{"formula": "GaBaPO", "sg": "#156", "xc": "r2SCAN meta-GGA", "V/N [Å^3/atom]": 21.8}
{"formula": "MgRb2CsBr5", "sg": "#71", "case": "+0.75% biaxial strain in the (100) plane", "xc": "mBEEF", "V/N [Å^3/atom]": 38.6}
{"formula": "Hf2SnSSe5", "sg": "P3m1", "xc": "HSE06+D3(BJ)", "V/N [Å^3/atom]": 23.6}
{"formula": "Ni3Nb", "sg": "#69", "experimental value": "Ni3Nb (Pmmn): volume = 12.44 Å³/atom (diffraction)", "xc": "r2SCAN+rVV10", "V/N [Å^3/atom]": 11.9}
{"formula": "MoW3S8", "sg": "#187", "xc": "DFT-LDA", "V/N [Å^3/atom]": 17.2}
{"formula": "PtPd2Nb", "sg": "#123", "xc": "MS-B86bl", "V/N [Å^3/atom]": 15.3}
{"formula": "SnInAuAg3", "sg": "#156", "xc": "r2SCAN meta-GGA", "V/N [Å^3/atom]": 19.6}
{"formula": "ZnSrC2O6", "sg": "#148", "case": "-0.75% biaxial strain in the (10-10) plane", "xc": "BEEF-vdW", "V/N [Å^3/atom]": 12.1}
{"formula": "BaSr5Si2O10", "sg": "Fmm2", "case": "-3.6% biaxial strain in the (001) plane", "xc": "GGA-PBEsol", "V/N [Å^3/atom]": 14.0}
{"formula": "In2ScYN4", "sg": "#8", "xc": "GGA-PBEsol", "V/N [Å^3/atom]": 12.7}
{"formula": "SiBr4", "sg": "I-42m", "experimental value": "SiBr4 (P21/c): volume = 33.91 Å³/atom (147 K, diffraction)", "xc": "DFT-LDA", "V/N [Å^3/atom]": 30.2}
{"formula": "Ag2CdSiS4", "sg": "Pmn21", "xc": "r2SCAN+D3(BJ)+SOC", "V/N [Å^3/atom]": 21.8}
{"formula": "CuIr3", "sg": "#47", "xc": "GGA-PBEsol", "V/N [Å^3/atom]": 13.5}
{"formula": "Mo3S4SeTe", "sg": "Cm", "case": "at 6 GPa", "xc": "rVV10", "V/N [Å^3/atom]": 18.5}
{"formula": "CrNb2", "sg": "#140", "xc": "OFR2", "V/N [Å^3/atom]": 16.1}
{"formula": "SrGeNb2O8", "sg": "#12", "xc": "GGA-PBEsol", "V/N [Å^3/atom]": 15.0}
{"formula": "GeTe (germanium monotelluride)", "sg": "#156", "experimental value": "GeTe (Fm-3m): volume = 26.81 Å³/atom (diffraction)", "xc": "optB86b-vdW", "V/N [Å^3/atom]": 30.3}
{"formula": "Hf2AlNaO6", "sg": "#146", "xc": "r2SCAN meta-GGA", "V/N [Å^3/atom]": 11.5}
{"formula": "Pt2SiGe3", "sg": "#156", "xc": "optB88-vdW", "V/N [Å^3/atom]": 22.4}
{"formula": "AlS (aluminum monosulfide)", "sg": "#12", "xc": "r2SCAN+D3(BJ)-ATM", "V/N [Å^3/atom]": 22.0}
{"formula": "LiNaK2SSe", "sg": "#25", "case": "-0.5% biaxial strain in the (100) plane", "xc": "GGA-PBEsol", "V/N [Å^3/atom]": 24.6}
{"formula": "Hg2Mg2Te3Se", "sg": "#42", "xc": "PET-MAD-S 1.6 (machine-learned potential)", "V/N [Å^3/atom]": 32.9}
{"formula": "W5Ta", "sg": "#65", "case": "-3.6% uniaxial strain along [001]", "xc": "HISS", "V/N [Å^3/atom]": 15.8}
{"formula": "ZrCu2Na2O4", "sg": "#12", "xc": "HSE06 hybrid DFT", "V/N [Å^3/atom]": 13.1}